{"compound": "WO3", "space_group": "P-421m", "measured": "WO3 (P21/c): density = 7.16 g/cm³ (specific gravity)", "method": "r2SCAN", "lattice parameter a [Å]": 7.593, "lattice parameter c [Å]": 3.891, "mass density [g/cm3]": 6.864, "mean nearest-neighbour (NN) spacing [Å]": 1.798, "shortest interatomic distance involving W [Å]": 1.777}
{"compound": "CuInSn2P4", "space_group": "I-4, #82", "system": "+2.4% shear strain between [100] and [001]", "method": "PBEsol", "energy difference ΔE with respect to the unstrained lattice [meV/atom]": 2.072, "shear stress σs [GPa]": 1.200}
{"compound": "K3Na2Cl5", "space_group": "Immm, #71", "system": "+1% uniaxial strain along [010]", "method": "HSE06@PBE", "calculated band gap [eV]": 6.38}
{"compound": "Sr2Ca2As2O", "space_group": "Imm2, #44", "method": "PBEsol", "remark": "without LO-TO splitting", "highest-frequency Γ mode without LO–TO splitting [cm-1]": 406}
{"compound": "Mn5CdTe", "space_group": "P4/mmm, #123", "method": "MACE-MPA-0 (machine-learned potential)", "volume [Å3/atom]": 16.8}
{"compound": "CuInO2", "space_group": "P3m1, #156", "measured": "CuInO2 (R-3m): volume = 13.60 Å³/atom (diffraction)", "method": "r2SCAN+D3(BJ)-ATM", "volume [Å3/atom]": 13.6}
{"compound": "delafossite CuRhO2", "space_group": "R-3m, #166", "system": "+3% biaxial strain in the (0001) plane, other dimensions held", "method": "PBE", "calculated smallest valence-to-conduction band gap at the same k-point [eV]": 1.083}
{"compound": "YCr4Al8", "space_group": "I4/mmm, #139", "method": "PBE", "volume [Å3/atom]": 15.5}
{"compound": "CdTeMoO6", "system": "nanosheet, +3% uniaxial strain in its plane, at right angles to a shortest lattice vector", "method": "r2SCAN", "ionization potential [eV]": 8.35}
{"compound": "ZrTiS4", "space_group": "P-4m2", "system": "at 2 GPa", "method": "GFN1-xTB (tight binding)", "volume [Å3/atom]": 18.2}
{"compound": "Sn4SSeTe6", "space_group": "Pm", "method": "PBE", "remark": "doubtful: the cells may differ in a second way, such as a distortion that only some of them made, so their differences needn't come from the stated change", "near-Fermi-level density of states (DOS, window half-width ≈ 0.4 eV) [states/eV per atom]": 0.404}
{"compound": "2H-SiC", "space_group": "P63mc, #186", "system": "+3.38% shear strain between [0001] and [1-100]", "measured": "unstrained SiC (phase not stated): static permittivity = 9.72 (300 K)", "method": "PBEsol", "εs": 10.7}